First-principles data

formula & symmetry & case & theory & remark & result & lab value \\
\hline
tetragonal CuHg$_{2}$AlS$_{4}$ & I$\bar{4}$, no. 82 & - & DD-RSH-CAM with spin-orbit coupling & - & calculated bandgap 1.77 eV & - \\
triclinic Cu$_{2}$ZnSiSeS$_{3}$ & P1, no. 1 & - & HSE06 & - & calculated minimum direct band gap 2.68 eV; volumetric mass density 4.30 g/cm³; decomposition energy (negative if stable) 6 meV per atom & - \\
CsAsCl4 & P21/c & - & r2SCAN & - & calculated bandgap 3.84 eV & - \\
cubic MgMo$_{2}$O$_{4}$ & Fd$\bar{3}$m, no. 227 & - & Boltzmann equation in r2SCAN+U & without scattering by spins & ratio of κ$_{ph}$ along the most conductive direction to that along the least conductive (300 K, Boltzmann equation, r²SCAN+U) 1.00; lowest directional κ$_{L}$ at 300 K (r2SCAN+U, phonon BTE) 30.70 W m⁻¹ K⁻¹; average lattice thermal conductivity at 300 K from the Boltzmann transport equation with r2SCAN+U 30.70 W m⁻¹ K⁻¹; orientationally averaged lattice contribution to the thermal conductivity for a crystallite size of 50 nm at 300 K (DFT+U, r2SCAN functional) 9.3 W m⁻¹ K⁻¹ & - \\
orthorhombic Sc$_{5}$AsS$_{4}$ & Immm, no. 71 & - & r2SCAN & - & RMS Fermi velocity v$_{F}$,rms 6.47 10⁵ m/s; ω$_{p}$,a 5.09 eV; plasma frequency along the b axis 5.90 eV; plasma frequency ω$_{p}$ along c 4.89 eV & - \\
tetragonal BaAg$_{2}$Sn$_{2}$ & I4/mmm, no. 139 & - & r2SCAN & - & volumetric mass density 7.24 g/cm³; decomposition energy (negative if stable) -13 meV per atom; electronic density of states at the Fermi level N(E$_{F}$) 0.35 per eV per atom & density = 7.47 g/cm³ (ThCr2Si2 type, X-ray density, X-ray diffraction) \\
double perovskite Sr$_{2}$LuBiO$_{6}$ & - & - & HSE06 & - & frequency of the highest optical mode at Γ calculated with the HSE06 hybrid functional, neglecting LO–TO splitting 690 cm⁻¹; IR intensity of the strongest mode (HSE06) 1064 km/mol per formula unit; volume-normalised total infrared band strength at the HSE06 level 52.57 km/mol per Å³; HSE06 intensity of the strongest IR band as a share of the total IR intensity 14 %; ν (strongest IR line, HSE06) 266 cm⁻¹ & - \\
trigonal MnHfI$_{6}$ & P$\bar{3}$1c, no. 163 & - & r2SCAN+rVV10 & - & formation enthalpy -0.95 eV per atom & - \\
double perovskite tricalcium tungstate & - & - & r2SCAN & - & volumetric mass density 5.18 g/cm³; decomposition energy (negative if stable) 8 meV per atom; cohesive energy per atom 6.19 eV per atom & - \\
cubic MgCr$_{2}$O$_{4}$ (magnesium chromite) & Fd$\bar{3}$m, no. 227 & - & r2SCAN+U+rVV10 & - & shear modulus G 75 GPa; elastic modulus (E) 200 GPa & - \\
tetragonal SrLa$_{2}$Te$_{4}$ & I$\bar{4}$2d, no. 122 & (112)-oriented surface & r2SCAN & - & E$_{surf}$ 0.49 J m-2 & - \\
orthorhombic RbHfF$_{5}$ & Cmce, no. 64 & - & an optimally tuned hybrid (PBE-based, with a spin-orbit correction) & - & calculated difference between the minimum direct gap and the fundamental gap with the optimally tuned hybrid functional 0.03 eV & - \\
CuPt-ordered Ga$_{2}$AsP & R3m, no. 160 & - & HSE06 & - & net magnetization 0.00 μB per atom & - \\
orthorhombic Mn$_{2}$Pt$_{5}$Ge & Pbam, no. 55 & - & r2SCAN+rVV10 & - & net magnetization 0.00 μB per atom & - \\
double perovskite La$_{2}$CoIrO$_{6}$ & - & - & r2SCAN & - & formation enthalpy -2.41 eV per atom & - \\
AgMg2GaSe4 & I-42m & - & r2SCAN & - & largest principal value of the r2SCAN BTE lattice thermal conductivity tensor at 300 K 2.61 W m⁻¹ K⁻¹ & - \\
CaPdIn2 & Cmcm & - & r2SCAN & - & calculated bandgap 0.00 eV & - \\
chalcopyrite zinc germanium diphosphide & - & - & r2SCAN & - & BTE-calculated LTC along the a axis at 300 K using r2SCAN 41.42 W m⁻¹ K⁻¹; component of the lattice thermal conductivity tensor along b at 300 K (DFT-r2SCAN, BTE) 41.42 W m⁻¹ K⁻¹; c-axis lattice thermal conductivity at 300 K from the Boltzmann transport equation with r2SCAN 41.57 W m⁻¹ K⁻¹; phonon mean free path at which the normalized cumulative κ$_{L}$ reaches 0.5 (BTE with r2SCAN, T = 300 K) 509.3 nm; Tr(κ$_{L}$)/3 of the isotopically pure material at 300 K (BTE, r2SCAN functional) 45.10 W m⁻¹ K⁻¹; τ$_{4ph}$⁻¹/τ$_{tot}$⁻¹ for heat-carrying modes (r2SCAN-BTE, T = 300 K) 9.0 % & thermal conductivity = 35 W/(m K) (single crystal, in the basal plane), thermal conductivity = 36 W/(m K) (along c, 300 K) \\
rhombohedral Sn$_{5}$Te$_{6}$ & R$\bar{3}$m, no. 166 & - & HSE06+D3 & - & calculated bandgap 0.00 eV & - \\
monoclinic ZnBe$_{2}$Te$_{3}$ & Cc, no. 9 & - & HSE06 & - & largest eigenvalue of the κ$_{l}$ tensor at 300 K (HSE06 + BTE) 18.97 W m⁻¹ K⁻¹; HSE06 isotope effect P = κ$_{pure}$/κ$_{nat}$ − 1 on the lattice thermal conductivity at 300 K 7.95 % & - \\
orthorhombic ZnInAsSe & Pmn2$_{1}$, no. 31 & temperature: 300 & r2SCAN & - & largest principal value of the r2SCAN BTE lattice thermal conductivity tensor at 300 K 10.33 W m⁻¹ K⁻¹; Tr(κ$_{L}$)/3 of the isotopically pure material at 300 K (BTE, r2SCAN functional) 10.06 W m⁻¹ K⁻¹; τ$_{4ph}$⁻¹/τ$_{tot}$⁻¹ for heat-carrying modes (r2SCAN-BTE, T = 300 K) 12.5 %; phonon mean free path at which the normalized cumulative κ$_{L}$ reaches 0.5 (BTE with r2SCAN, T = 300 K) 153.6 nm; BTE-calculated LTC along the a axis at 300 K using r2SCAN 10.14 W m⁻¹ K⁻¹; component of the lattice thermal conductivity tensor along b at 300 K (DFT-r2SCAN, BTE) 10.33 W m⁻¹ K⁻¹ & - \\
orthorhombic RuSi$_{2}$ & Cmce, no. 64 & - & AMSET without the carriers' screening of phonons (r2SCAN's bands fitted to HSE06's, with spin-orbit coupling) & - & μ$_{n}$ at 300 K from AMSET 284 cm2/V·s; peak n-type thermoelectric power factor S²σ at 300 K from AMSET 15.3 μW/(cm K²); Seebeck coefficient calculated with AMSET at 300 K and an electron concentration of 10¹⁹ cm⁻³ -234 μV/K; zT_max (n-type, 300 K, assumed κ$_{lat}$) 0.38; AMSET electron mobility along the second-best axis at 300 K 281 cm2/V·s; 1/τ$_{POP}$ (electrons, pure crystal, 300 K) 12.2 per ps & - \\
sulvanite-type copper tantalum telluride & - & - & an optimally tuned hybrid (PBE-based, with a spin-orbit correction) & - & calculated difference between the minimum direct gap and the fundamental gap with the optimally tuned hybrid functional 0.62 eV & - \\
zircon-type ScVO4 & I41/amd & - & r2SCAN & - & shear modulus G 47 GPa; elastic modulus (E) 129 GPa & - \\
monoclinic CaMgF$_{4}$ & P2$_{1}$/c, no. 14 & - & HSE06 & - & calculated bandgap 9.57 eV & - \\
Ti5NbC5 & C2/m & - & r2SCAN+rVV10 & - & formation enthalpy -0.93 eV per atom & - \\
CuCdVO4 & Cmcm & - & strained cells' levels (r2SCAN, without spin-orbit coupling) & - & deformation potential Ξ of the conduction band 1.6 eV & - \\
cubic Cs$_{2}$SiH$_{6}$ & Fm$\bar{3}$m, no. 225 & - & HSE06 & - & calculated bandgap 3.41 eV & - \\
tetragonal Fe$_{3}$Ni$_{2}$ & I4/mmm, no. 139 & - & r2SCAN, quasi-harmonic to first order & - & mean linear thermal expansion coefficient at 300 K from r2SCAN 12.5 10⁻⁶/K; average linear thermal expansion coefficient from 300 to 1000 K calculated with r2SCAN 13.4 10⁻⁶/K; thermodynamic Gruneisen parameter γ$_{th}$ at T = 300 K from the r2SCAN meta-GGA 2.00; (∂P/∂T)_V at 300 K (r2SCAN) 6.82 MPa/K & - \\
orthorhombic NiTi$_{6}$N$_{4}$ & Cmcm, no. 63 & - & r2SCAN & - & calculated bandgap 0.00 eV & - \\
tetragonal MgCdZn$_{2}$Se$_{4}$ & I$\bar{4}$2m, no. 121 & (103)-oriented surface & r2SCAN+rVV10 & - & E$_{surf}$ 0.67 J m-2 & - \\
rhombohedral GdBiTe$_{3}$ & R3m, no. 160 & - & r2SCAN+rVV10 & - & cell volume per atom 34.9 Å³ per atom & - \\